Computed values

MACE-MPA-0 (machine-learned potential) run on CrAu4 (space group I4/m, no. 87), +0.5% uniaxial deformation along [100] finished: strain energy = 0.098 meV per atom, uniaxial normal stress (compression negative) = 0.360 GPa
revPBE run on ordered In0.5Ga0.5N (space group R3m, no. 160), -3.6% (0001) biaxial strain (remark: doubtful: the gap is so narrow that the bands may be crossed or inverted) finished: calculated E_g = 0.11 eV [experimental value: In0.5Ga0.5N (alloy, wurtzite, P63mc): band gap 1.75 eV (film, 295 K, optical absorption)]
MACE-MPA-0 (machine-learned potential) run on CsCl-type MgRh (remark: without LO-TO splitting) finished: highest phonon wavenumber at q = 0 (without LO–TO splitting) = 248 cm⁻¹
DFT (LDA) run on NbMoSeSTe2 (space group P3m1) finished: N(E) within ~0.2 eV of E_F = 0.610 states/eV per atom
HSEsol run on Ba2SnPbO6 (space group P4/mmm), at 2.5 GPa (remark: doubtful: the step to a band edge, which was taken from another method's bands, may not hold here) finished: calculated E_g = 0.75 eV
SevenNet-l3i5 (machine-learned potential) run on ordered Mg0.5Zn0.5GeO3 (space group R3, no. 146) finished: Hill shear modulus = 70.55 GPa, polycrystalline Young's modulus (Hill) = 184.7 GPa, elastic modulus C11 = 316.4 GPa, elastic modulus C12 = 133.6 GPa, elastic modulus C13 = 78.63 GPa, elastic modulus C33 = 254.7 GPa
DFT-PBE run on LaBiAl2O6 (space group P4/nbm) finished: density ρ = 7.437 g/cc, average nearest-neighbor distance ⟨d_NN⟩ = 2.035 Å, a-axis length = 5.382 Å, c-axis lattice parameter = 7.675 Å
PET-MAD-S 1.6 (machine-learned potential) run on B2 NiAl (space group Pm-3m, no. 221), (110)-plane biaxial strain: +1.6%, cell clamped out of plane (remark: without LO-TO splitting) finished: highest phonon wavenumber at q = 0 (without LO–TO splitting) = 295 cm⁻¹
DFT-PBE run on KNi2Hg9 (space group P6/mmm, no. 191) finished: average volume per atom = 25.0 Å³ per atom
DFT-PBE run on PbSrHf2O6 (space group P4/mmm, no. 123), under 3 GPa pressure (remark: doubtful) finished: calculated E_g = 3.23 eV
DFT (LDA) run on Au2Ag3Pd3 (space group P4mm) (remark: doubtful) finished: N(E) within ~0.2 eV of E_F = 0.376 states/eV per atom
DFT-PBEsol run on Cu2NiAl (space group Fm-3m) finished: average volume per atom = 11.7 Å³ per atom
DFT-PBEsol run on Rb2AgSb (space group Cmcm), +1.6% biaxial strain in the (100) plane, other dimensions held finished: m_h* (harmonic average over directions) = 1.840 m_e, strain energy = 2.435 meV per atom, average in-plane stress (σ_xx + σ_yy)/2 (tensile > 0) = 0.667 GPa
optB88-vdW run on CrMoN2 (space group P6_3/mmc, no. 194), +1.2% (0001) biaxial strain finished: average volume per atom = 9.3 Å³ per atom
PET-MAD-S 1.6 (machine-learned potential) run on LiTlGe (space group P6_3mc, no. 186) finished: E_f = -0.07 eV per atom
DFT (LDA) run on ordered Ge0.5Si0.5C (space group P3m1, no. 156), +3.6% (11-20) biaxial strain finished: lowest optical phonon frequency at Γ (imaginary shown as negative) = 205.0 cm⁻¹